{"compound": "BiSbSe2Te", "system": "ultrathin sheet, +1% biaxial strain in its plane", "method": "PBEsol", "lowest q = 0 optical phonon frequency ν_opt (minus sign if imaginary) [1/cm]": 46.81}
{"compound": "ordered AlSe0.5S0.5", "space_group": "R3m", "method": "MACE-MPA-0+D3(BJ) (machine-learned potential)", "K0 [GPa]": 37}
{"compound": "4H-BaRuO3", "system": "+1% biaxial strain in the (0001) plane", "experiment": "unstrained BaRuO3 (R-3m): volume = 13.78 Å³/atom (diffraction)", "method": "CHGNet 0.3.0 (machine-learned potential)", "mean atomic volume [A^3/atom]": 14.2}
{"compound": "ordered Ga0.5In0.5N", "space_group": "P-4m2", "system": "at 1.5 GPa", "method": "LDA", "mean atomic volume [A^3/atom]": 13.0}
{"compound": "Ni4Hg3Sn3", "space_group": "P2/m", "system": "-1.5% biaxial strain in the (001) plane", "method": "LDA", "mean atomic volume [A^3/atom]": 16.8}
{"compound": "Bi2VAsO8", "space_group": "I-4", "method": "PET-OMat-S (machine-learned potential)", "modulus of rigidity (Hill average) [GPa]": 42.49, "E_Hill [GPa]": 114.8, "Poisson's ratio (Voigt–Reuss–Hill average)": 0.351, "isotropic aggregate VP [km/s]": 5.111, "vt (polycrystal) [km/s]": 2.449, "θD from elastic constants [K]": 347.6}
{"compound": "6H-SiC", "space_group": "P63mc", "experiment": "band gap = 3.03 eV (6H)", "method": "r2SCAN", "calculated electronic band gap [eV]": 2.39}
{"compound": "W3Ru3P2", "space_group": "Pm", "method": "PET-OMat-S (machine-learned potential)", "modulus of rigidity (Hill average) [GPa]": 89.78, "E_Hill [GPa]": 239.1, "Poisson's ratio (Voigt–Reuss–Hill average)": 0.332, "isotropic aggregate VP [km/s]": 5.221, "vt (polycrystal) [km/s]": 2.621, "θD from elastic constants [K]": 358.4}
{"compound": "Li4Cu2Mn3F18", "space_group": "C2", "method": "r2SCAN", "largest atomic spin magnetic moment [μB]": 3.730}
{"compound": "Cu6Ir3Pt", "space_group": "P-6m2", "system": "at 4 GPa", "method": "PBEsol", "average DOS within approximately ±0.2 eV of the Fermi level [states/eV per atom]": 0.926}
{"compound": "BaSrTi2O6", "space_group": "P4/mmm", "system": "-1.2% biaxial strain in the (100) plane", "method": "PBE", "me* [m0]": 0.59}
{"compound": "NiCuAl2", "space_group": "P4mm", "method": "WC", "remark": "doubtful: it includes the strain energy of another functional's geometry", "formation energy from the elements [eV/atom]": -0.32}
{"compound": "YPb2BiO6", "space_group": "Fm-3m", "method": "HSEsol", "calculated electronic band gap [eV]": 3.31}
{"compound": "CaGaGeH", "space_group": "P3m1", "method": "revPBE", "mh* (harmonic average over directions) [m0]": 0.116}
{"compound": "rock-salt NiO", "system": "+1.5% biaxial strain in the (001) plane", "experiment": "unstrained NiO (Fm-3m): density = 6.79 g/cm³ (298 K)", "method": "rev-vdW-DF2", "remark": "not the ground state", "mass density [g/cm3]": 6.822, "avg. NN distance rNN [angstrom]": 2.047, "d_min(Ni–first shell) [angstrom]": 2.047, "first-shell Ni bond distance (max.) [angstrom]": 2.107, "perpendicular strain ε⊥ along the (001) normal [%]": -1.393}
{"compound": "InSb3SeTe5", "space_group": "Cm", "method": "LDA", "mean atomic volume [A^3/atom]": 30.1}
{"compound": "B2NP", "space_group": "Ima2", "method": "GFN1-xTB (tight binding)", "me* [m0]": 0.88}
{"compound": "ZnBiF6", "space_group": "R-3", "system": "-1.2% uniaxial strain along [0001]", "method": "PET-MAD-S 1.6 (machine-learned potential)", "remark": "doubtful: it relaxed to a cell whose proportions differ from the given one's by over 8%", "mean atomic volume [A^3/atom]": 14.6}
{"compound": "beta-Y2Si2O7", "space_group": "C2/m", "method": "MACE-MPA-0 (machine-learned potential)", "lowest q = 0 optical phonon frequency ν_opt (minus sign if imaginary) [1/cm]": 111.8}
{"compound": "Ti3FeSi4", "space_group": "R3", "method": "PET-OMat-S (machine-learned potential)", "lowest q = 0 optical phonon frequency ν_opt (minus sign if imaginary) [1/cm]": 138.5}
{"compound": "L10 NiCu", "system": "+4.5% biaxial strain in the (100) plane, other dimensions held", "method": "PBE", "mean Fermi velocity ⟨vF⟩ [10⁵ m/s]": 2.540, "strain energy [meV per atom]": 45.49}
{"compound": "tetragonal BaO2", "method": "AM05", "calculated electronic band gap [eV]": 2.18}
{"compound": "BaAuTeF", "space_group": "P4/nmm", "method": "PBE", "me* [m0]": 0.35}
{"compound": "Tm2Y2Fe13B4", "space_group": "Cmmm", "method": "PBE", "mean atomic volume [A^3/atom]": 14.0}